Hf4Ru3Co in Pmmm, biaxially strained by +1% in the (001) plane
functional: LDA
magnetic moment per atom: 0.0 μ_B/atom

CaHfSiO5 in C2/c
functional: PBEsol
computed bandgap: 4.9 eV

CdFeC2O6 in R-3, spins antiparallel between neighbouring (0001) planes
functional: PBEsol
magnetic moment per atom: 0.0 μ_B/atom

Ga3BN2P2 in P3m1
functional: HSE06
remark: doubtful: it includes the strain energy of another functional's geometry
formation energy from the elements: -0.3 eV per atom

AgCu7 in P2/m
functional: RPA@r²SCAN
remark: doubtful: it includes the strain energy of another functional's geometry
formation energy from the elements: 0.0 eV per atom

Hf2VS6 in R-3, +1.5% biaxial strain in the (0001) plane
functional: rev-vdW-DF2
DOS within ~0.2 eV of EF: 0.532 states/eV per atom
spin polarization around the Fermi energy: 96.18 %
largest single-site spin moment (m_max): 1.073 μ_B
total energy per atom referenced to zero strain: 4.078 meV/atom
average in-plane stress (tensile positive): 2.210 GPa

C8H12O4 in P-1
functional: rVV10
volume: 8 Å^3/atom
experiment: volume 8.54 Å³/atom (298 K, diffraction)

Ag4PdCu3 in C2/m
functional: EAM (force field)
remark: without LO-TO splitting
highest phonon wavenumber at q = 0 (without LO–TO splitting): 221 cm-1

ZrTa2SiC4 in P3m1
functional: HSE06
incompressibility: 191 GPa

CoNi3Cu2 in P-3m1
functional: PBEsol
magnetic moment per atom: 0.5 μ_B/atom

D022 VAl3 in I4/mmm
functional: PBEsol
DOS within ~0.2 eV of EF: 0.250 states/eV per atom
mean Fermi velocity ⟨vF⟩: 2.131 10⁵ m/s

RhRu7 in Fm-3m
functional: HSE06
volume: 13 Å^3/atom

ZrTi2Pd5 in Imm2
functional: r2SCAN
formation energy from the elements: -0.7 eV per atom

Cd4Cu3 in I4/mmm
functional: r2SCAN
remark: without LO-TO splitting
highest phonon wavenumber at q = 0 (without LO–TO splitting): 196 cm-1

C4H7BrINTe2 in Cc, +2% [001] uniaxial strain
functional: HSE06
unit-cell edge length a: 18.82 Å
lattice parameter b: 6.528 Å
c-axis lattice parameter: 13.61 Å
ρ_calc: 2.930 g/cc
average nearest-neighbor distance: 1.471 Å
shortest center-to-vertex distance in the H coordination polyhedron: 1.085 Å

Sr3Cd4Si2 in C2/m
functional: r2SCAN
DOS within ~0.2 eV of EF: 0.335 states/eV per atom